DFT results

r2SCAN predicts that the (21-30) surface of Nb2Mn3Al (space group P63/mmc) has an E_vac − E_F of 4.00 eV. r2SCAN+rVV10 gives MgNiGe₃As₄ (space group P1̄) a volume per atom of 21.0 A^3/atom. PBEsol gives TiSn3Sb5 (space group Pm) a volume per atom of 26.5 A^3/atom. r2SCAN+rVV10 gives TiVO₄(NO₃) (space group P2₁/c) a ρ_calc of 2.86 g/cc, a signed distance to the hull of all other phases (positive above) of 28 meV atom⁻¹ and an E_coh of 5.41 eV per atom. r2SCAN+rVV10 gives RhSiSb (space group Cmce) an E_f of -0.25 eV per atom. r2SCAN predicts that ScBe4Al (space group F-43m) has an incompressibility of 104 GPa. r2SCAN+rVV10 gives UReO₆ (space group P2₁/c) a ρ_calc of 7.35 g/cc, a signed distance to the hull of all other phases (positive above) of 134 meV atom⁻¹ and an E_coh of 6.26 eV per atom. r2SCAN+U predicts that MnCrBO₄ (space group Pnma) has a signed distance to the hull of all other phases (positive above) of 85 meV atom⁻¹. r2SCAN gives Na₂Mg₃F₈ (space group C2/m) an E_f of -3.55 eV per atom. r2SCAN gives Mn₁₃Si₂ (space group Cmmm) a largest atom-resolved magnetic moment of 3.45 Bohr magnetons, a magnetization of 0.21 T and a magnitude of the spin polarization at the Fermi level of 14 %. r2SCAN predicts that Ba3La2V5O15 (space group P4/mmm) (remark: the magnetic order is undecided) has a total magnetic moment per atom of 0.00 Bohr magnetons per atom. r2SCAN+U predicts that CuCoB2O5 (space group C2/c) has a volume per atom of 10.0 A^3/atom. HSE06 gives HgW₃O₉ (space group P6₃cm) a total magnetic moment per atom of 0.00 Bohr magnetons per atom. r2SCAN+U predicts that Sr₃Fe₄O₉ (space group Im3̄) has a ρ_calc of 3.97 g/cc and a signed distance to the hull of all other phases (positive above) of 63 meV atom⁻¹. r2SCAN gives InMo₃N₅ (space group P3m1) a volume per atom of 11.0 A^3/atom. r2SCAN+rVV10 predicts that Ta₂O₅ (ditantalum pentoxide) (space group I4₁/amd) (without spin polarization) has a volume per atom of 13.7 A^3/atom. When Ta2O5 (Pmmm) is measured, the volume is 12.73 Å³/atom (diffraction).